Computed values

MnTi3O8 (No. 8) by PET-OMat-S (machine-learned potential) → bulk modulus K 169 GPa
wurtzite CdTe (No. 186) by HSE03 → calculated widest DOS gap near the Fermi level EF 1.396 eV, calculated HOMO-LUMO gap 1.396 eV [experiment: CdTe (P63mc): band gap 1.47 eV (film, UV-Vis absorption)]
TaCo2LaBa2O8 (No. 123) by DFT (r2SCAN) → cell length a 4.005 angstrom, unit-cell parameter c 11.84 angstrom
ordered La2S0.5Se2.5 (No. 71) by PET-OMat-S (machine-learned potential) (remark: without LO-TO splitting) → highest optical phonon frequency at Γ 224 cm^-1
AlAg7Au3 (No. 143), neutral Au monovacancy (V_Au), 33-atom supercell, elemental reference states by r²SCAN+D3(BJ)-ATM → defect formation enthalpy ΔHf 1.1 eV
Li2H6S3O (Cm) by MACE-MPA-0+D3(BJ) (machine-learned potential) → cell volume per atom 13 Å³ per atom
GaNb6Ti (No. 38), Mn incorporated on the Ti sublattice (Mn_Ti), 1 out of 4 by HISS → D(E) averaged from about 0.4 eV below to about 0.4 eV above EF 0.722 states/eV per atom
Ga2SiTe (No. 122) by DFT (r2SCAN) (remark: doubtful) → conduction-band effective mass 0.17 m_0
Ga5Co2La (No. 71), (010) surface, film thickness 17.1 Å by DFT-PBEsol → D(E) averaged from about 0.2 eV below to about 0.2 eV above EF 0.539 states/eV per atom
TaNb2W2Mo, (100) film, about 10 Å thick (on the ordered crystal's own axes) by hybrid DFT (HSE06) → calculated Eg 0.0 eV
ordered Cs0.2Rb0.8I (No. 166), (11-20) surface, film thickness 5.2 Å by hybrid DFT (HSE06) → ionization potential 6.1 eV
CuPdSc2 (No. 123), (110) surface, film thickness 6.9 Å by hybrid DFT (HSE06) → D(E) averaged from about 0.2 eV below to about 0.2 eV above EF 0.686 states/eV per atom
Si11C (No. 25) by hybrid DFT (HSE06) → calculated widest DOS gap near the Fermi level EF 0.279 eV, calculated HOMO-LUMO gap 0.279 eV
In3CuAu12 (No. 123), Ga incorporated on the In sublattice (Ga_In) (site 1 of 2), 1 out of 6 by DFT-PBEsol → D(E) averaged from about 0.4 eV below to about 0.4 eV above EF 0.329 states/eV per atom
Co2Ag2Cu (R3m), (11-20) surface, 5.3 Å film by DFT (r2SCAN) → D(E) averaged from about 0.2 eV below to about 0.2 eV above EF 0.476 states/eV per atom, highest spin moment of any atom 2.098 μ_B
Zn6Ir3Mg2 (No. 12), (100) surface, film thickness 8.6 Å by r²SCAN+SOC → workfunction 4.0 eV
Co5Nb4Sb5 (No. 82) by B3PW91 → calculated widest DOS gap near the Fermi level EF 1.971 eV, calculated HOMO-LUMO gap 1.971 eV
V2Hf2C3 (No. 12) by DFT (r2SCAN) → D(E) averaged from about 0.4 eV below to about 0.4 eV above EF 0.393 states/eV per atom
TaHfVO6 (No. 102), (100) surface, film thickness 4.7 Å by DFT (r2SCAN) → ionization potential 5.0 eV
Pb2Pd3Te2 (No. 59), neutral Pd monovacancy (V_Pd) (10-fold site), 28-atom supercell, elemental reference states by hybrid DFT (HSE06) (remark: doubtful: it includes the strain energy of another functional's geometry) → defect formation enthalpy ΔHf 1.1 eV
Ti2MgCaO6 (No. 31) by hybrid DFT (HSE06) → formation energy per atom -3.2 eV/atom
CsClF2 (Pnnm), neutral F vacancy, 32-atom cell by SOGGA → total spin moment ms of the cell 0.999 μ_B, highest spin moment of any atom 0.432 μ_B
Al5AsSe4 (No. 71) by PET-OMAD-S (machine-learned potential) → formation energy per atom -0.5 eV/atom
ordered YSc1.5Ga0.5N3 (No. 12), (100) surface, film thickness 13.7 Å by hybrid DFT (HSE06) → calculated Eg 1.4 eV
Hg4BeSe5 (No. 82) by DFT (r2SCAN) → formation energy per atom -0.4 eV/atom
PtTi2 (No. 139), neutral O interstitial (O_i), 27-atom supercell, elemental reference states by DFT-PBEsol → defect formation enthalpy ΔHf -4.2 eV
HfGeO4 (No. 113), (100) surface, film thickness 6.9 Å by TASK → ionization potential 7.9 eV
HgCs2I4 (No. 4), neutral Cs self-interstitial (Cs_i), 28-atom supercell, elemental reference states by hybrid DFT (HSE06) (remark: doubtful: it includes the strain energy of another functional's geometry) → defect formation enthalpy ΔHf -0.5 eV
MgAg2SiSSe3 (Cm), (010) surface, 4.1 Å film by hybrid DFT (HSE06) → calculated minimum direct energy gap 3.200 eV
NaAg3HfS4 (P-43m), neutral Hf vacancy, 36-atom cell by SCAN+rVV10 (remark: doubtful: the moment doesn't fit the electron count, so bands are partly filled on this k-mesh) → total spin moment ms of the cell 2.446 μ_B, highest spin moment of any atom 0.249 μ_B
BiAu3Sr4 (No. 139), neutral Bi-on-Sr antisite defect (Bi_Sr), 32 atoms/cell by DFT (r2SCAN) (remark: doubtful: the result may have an error that comes from the set-up or the analysis) → mean outward NN displacement Δr around the defect 0.031 angstrom
AlIn2As3 (No. 164), neutral As monovacancy (V_As) (next to 6 In), 24-atom supercell, elemental reference states by hybrid DFT (HSE06) (remark: doubtful: it includes the strain energy of another functional's geometry) → defect formation enthalpy ΔHf 0.1 eV